DFT results

Ga2BaB2O7 (#155) / SevenNet-l3i5 (machine-learned potential) / atomic volume 16.1 Å3/atom; vs experiment: Ga2BaB2O7 (Cmcm): volume = 12.36 Å³/atom (diffraction)
Pb4HgSTe4 (I4mm) / PET-OMat-S (machine-learned potential) (remark: without LO-TO splitting) / highest optical phonon frequency at Γ 185 cm⁻¹
beta-ZrSi (Cmcm) / TM / density of electronic states g(E) within roughly 0.2 eV on either side of the Fermi level 0.281 states/eV per atom / average v_F 4.768 10⁵ m/s
NbAu5 (Cmmm) / PET-OMat-S (machine-learned potential) / atomic volume 18.0 Å3/atom
SrCuMnGe2 (C2) / PET-OMat-S (machine-learned potential) (remark: not the ground state) / aggregate shear-wave velocity V_S 2.489 km s⁻¹ / θ_D^el 305.7 K
Np2Te5 (P42/nmc), +1% uniaxial strain along [110] / HSE / calculated electronic band gap 0.00 eV
CrP2 (P-6m2) / DFT-LDA / Hill shear modulus 84.25 GPa / E_VRH 214.2 GPa / elastic stiffness coefficient c11 199.7 GPa / elastic stiffness coefficient c12 96.10 GPa / elastic stiffness coefficient c13 102.5 GPa / elastic stiffness coefficient c33 515.4 GPa
barium hexafluorostannate (BaSnF6) (#225), +1.6% biaxial strain in the (111) plane, other dimensions held / DFT-LDA / calculated E_g^dir 5.561 eV
CuRu3Y2 (#166) / BEEF-vdW / density of electronic states g(E) within roughly 0.2 eV on either side of the Fermi level 1.147 states/eV per atom
Ag3Au4Pd (#139), +1.2% biaxial strain in the (001) plane / GGA-PBEsol / calculated electronic band gap 0.00 eV
Ni4PtCoW6 (#38) / r²SCAN+SOC / calculated electronic band gap 0.00 eV
IrAlF6 (R-3) / optB88-vdW / calculated electronic band gap 2.23 eV